Compound  Symmetry  Method  Result  observed
Bi2AsS2  C2/m  HSE06  calculated smallest direct gap 0.68 eV; calculated band gap with SOC 0.12 eV; calculated min. direct gap (incl. SOC) 0.12 eV  -
Cs4Nb3Si4O17  C2/m  HSE06  calculated smallest direct gap 0.97 eV  -
In2Zr3OF12  R-3m  HSE06  calculated smallest direct gap 4.31 eV; calculated band gap with SOC 4.27 eV  -
C22H19NOSe  P1  HSE06  calculated smallest direct gap 3.09 eV; calculated band gap with SOC 3.04 eV  -
Bi2FePdO6  P21/c  r²SCAN+U  calculated smallest direct gap 0.73 eV; calculated band gap with SOC 0.45 eV  -
C9H14BrNO  Cc  HSE06  calculated smallest direct gap 4.70 eV; calculated band gap with SOC 4.64 eV  -
KMgPO4  P21/c  HSE06  calculated smallest direct gap 6.55 eV; calculated band gap with SOC 6.50 eV  -
pyrochlore Cd2Os2O7  -  HSE06  calculated smallest direct gap 1.67 eV  smallest direct gap 0.16 eV (pyrochlore, 0 K, optical conductivity)